Calculations on Ca2Mg3Sn4 (Cmce) with r2SCAN meta-GGA yield a volume of 26 Å³ per atom.
With r2SCAN+rVV10, we obtain for C6H10Br2N2 (P21/c) a volume of 11 Å³ per atom. Measurements on it find a volume of 11.11 Å³/atom (100 K, diffraction).
With r2SCAN meta-GGA, we obtain for Zr12CuIn3 (P4/mmm) a volume of 22 Å³ per atom.
Calculations on MgCo5(P2O7)4 (P-1) with r2SCAN+U yield a volume of 13 Å³ per atom.
Calculations on La5ZnSe4 (I4/mmm) with r2SCAN+rVV10 yield a volume of 28 Å³ per atom.
With r2SCAN meta-GGA, we obtain for FeAl3Si2 (I4cm) a volume of 14 Å³ per atom.
With r2SCAN meta-GGA, we obtain for BiHfGe2O8 (I-4m2) a volume of 12 Å³ per atom.
With r2SCAN+rVV10, we obtain for RbYPuCl6 (P-31c) a volume of 33 Å³ per atom.
Calculations on LiGa(SO4)2 (C2/m) with r2SCAN meta-GGA yield a volume of 11 Å³ per atom.
Calculations on Na3Al(BO3)2 (P-3m1) with r2SCAN meta-GGA yield a volume of 11 Å³ per atom.
With r2SCAN+rVV10, we obtain for CaSn2P2 (P63/mmc) a volume of 29 Å³ per atom.
Calculations on InAlF6 (P-31c) with r2SCAN meta-GGA yield a volume of 12 Å³ per atom.